[r²SCAN] monoclinic Cr₂Rb₂O₃F₂ in Cm, no. 8: magnetic moment = 0.00 μB per atom
[HSE06@PBE] rhombohedral ordered In₁.₅Al₀.₅O₃ in R3, no. 146: calculated energy gap = 3.40 eV
[PBE] rhombohedral ordered AlAs₀.₅Sb₀.₅ in R3m, no. 160, -1% biaxial strain in the (11-20) plane: atomic volume = 26.4 A^3/atom
[PBE] C in Fd-3m, +3% uniaxial strain along [001]: strain energy = 15.89 meV per atom, stress along the uniaxial loading direction (positive for tension) = 29.99 GPa
[r²SCAN] hexagonal PdTiGe in P-62m, no. 189, -1.5% biaxial strain in the (0001) plane: atomic volume = 15.4 A^3/atom [experiment: unstrained PdTiGe (P-62m): volume 15.52 Å³/atom (293 K, diffraction)]
[MACE-MPA-0 (machine-learned potential)] tetragonal CdLi₂SiSe₄ in I-4, no. 82: atomic volume = 25.0 A^3/atom
[PBE] ScNbO4 in P-4m2, on the lattice of AlNbO4: directional harmonic mean hole mass ⟨1/mh*⟩⁻¹ = 1.176 m_e
[PBE] rhombohedral Pt₃InAgO₈ in R3m, no. 160 (remark: doubtful: it includes the strain energy of another functional's geometry): formation energy per atom = -0.61 eV/atom